| Compound | Symmetry | Method | Remark | Result | experiment |
|---|---|---|---|---|---|
| monoclinic Cd2Zn4S3Se3 | Cm | PET-MAD-S 1.6 (machine-learned potential) | - | modulus of rigidity (Hill average) 24.69 GPa; modulus of elasticity (Hill average) 65.42 GPa; frequency of the highest optical mode at Γ in the computed cell 310.1 cm⁻¹; Poisson's ratio νH in the Hill approximation 0.325; longitudinal wave velocity of the polycrystalline aggregate 4.390 km/s; polycrystalline shear wave velocity 2.235 km/s | - |
| orthorhombic Au5Ag6Ga | Immm | MACE-MPA-0 (machine-learned potential) | - | modulus of rigidity (Hill average) 21.43 GPa; modulus of elasticity (Hill average) 59.77 GPa; Poisson's ratio νH in the Hill approximation 0.395; longitudinal wave velocity of the polycrystalline aggregate 3.057 km/s; polycrystalline shear wave velocity 1.276 km/s; θD from the mean sound velocity 164.3 K | - |
| monoclinic Ni3PdPt4Sn4 | Cm | PET-OMat-S (machine-learned potential) | - | modulus of rigidity (Hill average) 35.41 GPa; modulus of elasticity (Hill average) 96.72 GPa; frequency of the highest optical mode at Γ in the computed cell 223.0 cm⁻¹; Poisson's ratio νH in the Hill approximation 0.366; longitudinal wave velocity of the polycrystalline aggregate 3.630 km/s; polycrystalline shear wave velocity 1.671 km/s | - |
| orthorhombic GdScO3 | - | r2SCAN meta-GGA | - | modulus of rigidity (Hill average) 88.54 GPa; modulus of elasticity (Hill average) 227.7 GPa; largest local magnetic moment (spin contribution) 6.917 μ_B; Poisson's ratio νH in the Hill approximation 0.286; longitudinal wave velocity of the polycrystalline aggregate 6.669 km/s; polycrystalline shear wave velocity 3.651 km/s | longitudinal speed of sound 6.57 km/s (averaged as for a polycrystal, from the elastic constants), transverse speed of sound 3.554 km/s |
| orthorhombic BaVN3 | Cmcm | PET-OMat-S (machine-learned potential) | - | modulus of rigidity (Hill average) 19.19 GPa; modulus of elasticity (Hill average) 53.53 GPa; Poisson's ratio νH in the Hill approximation 0.395; longitudinal wave velocity of the polycrystalline aggregate 4.808 km/s; polycrystalline shear wave velocity 2.007 km/s; θD from the mean sound velocity 267.9 K | - |
| tetragonal La4PS3 | I4/mmm | SevenNet-l3i5 (machine-learned potential) | - | modulus of rigidity (Hill average) 33.71 GPa; modulus of elasticity (Hill average) 88.48 GPa; elastic modulus C11 174.4 GPa; elastic modulus C12 33.88 GPa; elastic modulus C13 31.47 GPa; elastic modulus C33 165.9 GPa | - |
| monoclinic ZrV6Fe2 | C2/m | SevenNet-l3i5 (machine-learned potential) | - | modulus of rigidity (Hill average) 29.29 GPa; modulus of elasticity (Hill average) 82.45 GPa; frequency of the highest optical mode at Γ in the computed cell 267.3 cm⁻¹; Poisson's ratio νH in the Hill approximation 0.407; longitudinal wave velocity of the polycrystalline aggregate 5.217 km/s; polycrystalline shear wave velocity 2.063 km/s | - |
| cubic Sn6SiO8 | F-43m | MACE-MPA-0 (machine-learned potential) | - | modulus of rigidity (Hill average) 11.03 GPa; modulus of elasticity (Hill average) 28.86 GPa; elastic modulus C11 32.33 GPa; elastic modulus C12 21.58 GPa; elastic modulus C44 17.76 GPa; Poisson's ratio νH in the Hill approximation 0.309 | - |
| triclinic PdSnS4 | P-1 | DFT-LDA | - | modulus of rigidity (Hill average) 31.50 GPa; modulus of elasticity (Hill average) 81.07 GPa; Poisson's ratio νH in the Hill approximation 0.287 | - |
| trigonal SrAu2Ga2Sn | P-3m1 | PET-OMat-S (machine-learned potential) | - | modulus of rigidity (Hill average) 14.80 GPa; modulus of elasticity (Hill average) 40.45 GPa; elastic modulus C11 92.66 GPa; elastic modulus C12 59.44 GPa; elastic modulus C13 38.12 GPa; elastic modulus C33 47.09 GPa | - |
| Co3PdNi | R3m | PET-OMat-S (machine-learned potential) | - | modulus of rigidity (Hill average) 88.79 GPa; modulus of elasticity (Hill average) 229.8 GPa; elastic modulus C11 337.5 GPa; elastic modulus C12 130.8 GPa; elastic modulus C13 98.06 GPa; elastic modulus C33 347.6 GPa | - |
| Cd3ZnTe2Se2 | C2 | r2SCAN meta-GGA | - | modulus of rigidity (Hill average) 17.46 GPa; modulus of elasticity (Hill average) 46.79 GPa; frequency of the highest optical mode at Γ in the computed cell 197.9 cm⁻¹; enthalpy of mixing ΔH_mix from the I-42m end members Cd3ZnTe4 and Cd3ZnSe4 9.009 meV/atom; Poisson's ratio νH in the Hill approximation 0.340; longitudinal wave velocity of the polycrystalline aggregate 3.569 km/s | - |
| tetragonal Ti3GaC | P4/mbm | PET-OMAD-S (machine-learned potential) | doubtful | modulus of rigidity (Hill average) 80.66 GPa; modulus of elasticity (Hill average) 204.7 GPa; elastic modulus C11 250.1 GPa; elastic modulus C12 125.5 GPa; elastic modulus C13 68.14 GPa; elastic modulus C33 306.4 GPa | - |
| monoclinic Nb2NiSi2 | C2/m | MACE-MPA-0 (machine-learned potential) | - | modulus of rigidity (Hill average) 129.0 GPa; modulus of elasticity (Hill average) 323.1 GPa; Poisson's ratio νH in the Hill approximation 0.252; longitudinal wave velocity of the polycrystalline aggregate 7.441 km/s; polycrystalline shear wave velocity 4.284 km/s; θD from the mean sound velocity 584.9 K | - |
| tetragonal La4CoBi2 | I4/mmm | SevenNet-l3i5 (machine-learned potential) | - | modulus of rigidity (Hill average) 9.34 GPa; modulus of elasticity (Hill average) 26.40 GPa; elastic modulus C11 66.78 GPa; elastic modulus C12 37.76 GPa; elastic modulus C13 40.72 GPa; elastic modulus C33 88.26 GPa | - |
| tetragonal Ba5Mg | P4/mmm | PET-MAD-S 1.6 (machine-learned potential) | - | modulus of rigidity (Hill average) 6.58 GPa; modulus of elasticity (Hill average) 15.67 GPa; elastic modulus C11 17.88 GPa; elastic modulus C12 2.65 GPa; elastic modulus C13 5.78 GPa; elastic modulus C33 12.08 GPa | - |
| monoclinic Be2HgZn3S6 | C2 | PET-MAD-S 1.6+D3(BJ) (machine-learned potential) | - | modulus of rigidity (Hill average) 38.08 GPa; modulus of elasticity (Hill average) 98.46 GPa; Poisson's ratio νH in the Hill approximation 0.293; longitudinal wave velocity of the polycrystalline aggregate 5.312 km/s; polycrystalline shear wave velocity 2.876 km/s; θD from the mean sound velocity 362.9 K | - |
| monoclinic ZrSi2C3 | Cm | r2SCAN meta-GGA | - | modulus of rigidity (Hill average) 71.84 GPa; modulus of elasticity (Hill average) 191.3 GPa; Poisson's ratio νH in the Hill approximation 0.331; longitudinal wave velocity of the polycrystalline aggregate 8.248 km/s; polycrystalline shear wave velocity 4.144 km/s; θD from the mean sound velocity 602.1 K | - |
| monoclinic MgZnS2 | Cm | SevenNet-0 (machine-learned potential) | - | modulus of rigidity (Hill average) 25.25 GPa; modulus of elasticity (Hill average) 66.71 GPa; Poisson's ratio νH in the Hill approximation 0.321; longitudinal wave velocity of the polycrystalline aggregate 5.699 km/s; polycrystalline shear wave velocity 2.926 km/s; θD from the mean sound velocity 350.1 K | - |
| hexagonal La2AsSb | P6_3/mmc | MACE-MPA-0 (machine-learned potential) | - | modulus of rigidity (Hill average) 31.31 GPa; modulus of elasticity (Hill average) 77.91 GPa; elastic modulus C11 81.15 GPa; elastic modulus C12 29.65 GPa; elastic modulus C13 34.03 GPa; elastic modulus C33 103.1 GPa | - |
| monoclinic HgGePAs | Cc | DFT (PBEsol) | - | modulus of rigidity (Hill average) 32.51 GPa; modulus of elasticity (Hill average) 84.05 GPa; frequency of the highest optical mode at Γ in the computed cell 363.5 cm⁻¹; Poisson's ratio νH in the Hill approximation 0.293; longitudinal wave velocity of the polycrystalline aggregate 4.089 km/s; polycrystalline shear wave velocity 2.214 km/s | - |
| hexagonal ZrPtZn | P-62m | PET-MAD-S 1.6 (machine-learned potential) | - | modulus of rigidity (Hill average) 51.60 GPa; modulus of elasticity (Hill average) 139.0 GPa; elastic modulus C11 235.3 GPa; elastic modulus C12 118.2 GPa; elastic modulus C13 128.9 GPa; elastic modulus C33 161.5 GPa | - |
| orthorhombic Pt2SnBi | Pmmn | PET-OMAD-S (machine-learned potential) | - | modulus of rigidity (Hill average) 38.20 GPa; modulus of elasticity (Hill average) 103.8 GPa; Poisson's ratio νH in the Hill approximation 0.358; longitudinal wave velocity of the polycrystalline aggregate 3.510 km/s; polycrystalline shear wave velocity 1.651 km/s; θD from the mean sound velocity 199.7 K | - |
| triclinic AuAlClBr3 | P1 | PET-OMAD-S+D3(BJ) (machine-learned potential) | - | modulus of rigidity (Hill average) 6.05 GPa; modulus of elasticity (Hill average) 15.68 GPa; Poisson's ratio νH in the Hill approximation 0.297 | - |
| FrAgSnCl5F | P1 | r2SCAN meta-GGA | - | modulus of rigidity (Hill average) 4.50 GPa; modulus of elasticity (Hill average) 12.01 GPa; enthalpy of mixing ΔH_mix from the P312 end members FrAgSnF6 and FrAgSnCl6 -18.58 meV/atom; Poisson's ratio νH in the Hill approximation 0.334; longitudinal wave velocity of the polycrystalline aggregate 2.190 km/s; polycrystalline shear wave velocity 1.093 km/s | - |
| wolframite-type GaNbO4 | - | DFT (PBEsol) | - | modulus of rigidity (Hill average) 78.88 GPa; modulus of elasticity (Hill average) 209.7 GPa; frequency of the highest optical mode at Γ in the computed cell 807.9 cm⁻¹; Poisson's ratio νH in the Hill approximation 0.329; longitudinal wave velocity of the polycrystalline aggregate 7.230 km/s; polycrystalline shear wave velocity 3.651 km/s | - |
| CaHgI2 | R-3m | PET-OMat-S (machine-learned potential) | - | modulus of rigidity (Hill average) 2.46 GPa; modulus of elasticity (Hill average) 6.19 GPa; elastic modulus C11 17.02 GPa; elastic modulus C12 3.98 GPa; elastic modulus C13 0.99 GPa; elastic modulus C33 3.66 GPa | - |
| rhombohedral ZrV3C4 | R-3m | PET-MAD-S 1.6 (machine-learned potential) | - | modulus of rigidity (Hill average) 169.2 GPa; modulus of elasticity (Hill average) 410.4 GPa; elastic modulus C11 447.7 GPa; elastic modulus C12 120.4 GPa; elastic modulus C13 143.8 GPa; elastic modulus C33 429.2 GPa | - |
| trigonal CuGa4 | P3_121 | PET-OMat-S (machine-learned potential) | - | modulus of rigidity (Hill average) 13.71 GPa; modulus of elasticity (Hill average) 38.07 GPa; elastic modulus C11 73.56 GPa; elastic modulus C12 44.14 GPa; elastic modulus C13 49.56 GPa; elastic modulus C33 83.20 GPa | - |
| monoclinic RbMn2Cr3S8 | Cm | SevenNet-l3i5 (machine-learned potential) | - | modulus of rigidity (Hill average) 24.67 GPa; modulus of elasticity (Hill average) 56.69 GPa; frequency of the highest optical mode at Γ in the computed cell 330.8 cm⁻¹; enthalpy of mixing ΔH_mix from the C2/m end members RbCr5S8 and RbMn5S8 7.332 meV/atom; Poisson's ratio νH in the Hill approximation 0.149; longitudinal wave velocity of the polycrystalline aggregate 3.963 km/s | - |
| tetragonal Y4Ru3Ni | I4/mmm | PET-OMat-S (machine-learned potential) | - | modulus of rigidity (Hill average) 40.25 GPa; modulus of elasticity (Hill average) 106.7 GPa; elastic modulus C11 156.8 GPa; elastic modulus C12 88.41 GPa; elastic modulus C13 63.63 GPa; elastic modulus C33 173.8 GPa | - |
| double perovskite Ba2MgMoO6 | - | HSE06 hybrid DFT | - | modulus of rigidity (Hill average) 80.68 GPa; modulus of elasticity (Hill average) 201.6 GPa; elastic modulus C11 213.9 GPa; elastic modulus C12 94.32 GPa; elastic modulus C44 98.62 GPa; Poisson's ratio νH in the Hill approximation 0.249 | - |